crystal, space group, system, theory, remark, calculated direct band gap [eV], expt.
(010)-oriented orthorhombic iron diselenide surface, -, slab thickness = 8.7 Å, HSEsol, doubtful, 1.048, -
monoclinic hafnium zirconium sulfide Hf₂ZrS₆, C2/m, "two-dimensional structure, layer count 2", PBE0@PBE, -, 2.868, -
monoclinic gallium aluminum arsenide Ga₃AlAs₄, Cm, -, r2SCAN, -, 1.258, "Ga0.75Al0.25As (alloy, F-43m): band gap 1.81 eV (film, 300 K, direct, reflectivity)"
trigonal barium antimonate, P3̄1m, -, r2SCAN, -, 3.925, -
(010)-oriented orthorhombic tin silicide SnSi₂ surface, Imm2, "slab thickness 6.1 Å, H-passivated", HSE06@PBE, -, 1.711, -
cadmium selenide, -, "(110) slab, film thickness ~9 Å", LDA, -, 1.166, -
(010)-oriented orthorhombic yttrium scandium indium nitride YScInN₃ surface, Imm2, slab thickness = 9.4 Å, HSE06, -, 2.583, -
(112̄0)-oriented trigonal Cd₂SSe surface, P3m1, slab thickness = 6.4 Å, HSEsol, -, 2.714, -
(001)-oriented pyrite-type platinum diphosphide surface, Pa3̄, slab thickness = 11.4 Å, HSE06@PBE, "doubtful: the step to a band edge, which was taken from another method's bands, may not hold here", 0.407, -
(001)-oriented B1 aluminum nitride surface, -, slab thickness = 16.2 Å, HSE06+D3(BJ), -, 4.321, "AlN (F-43m): smallest direct gap 5.93 eV (film, spectroscopic ellipsometry)"
2H beta-gallium selenide, -, "two-dimensional structure, layer count 3", HSE06, -, 2.140, "bulk GaSe (P63/mmc): smallest direct gap 1.97 eV (powder, diffuse reflectance)"
alpha-cristobalite GeO2, P41212, -, HSE06@PBE, -, 5.071, "GeO2 (rutile, P42/mnm): band gap 4.68 eV"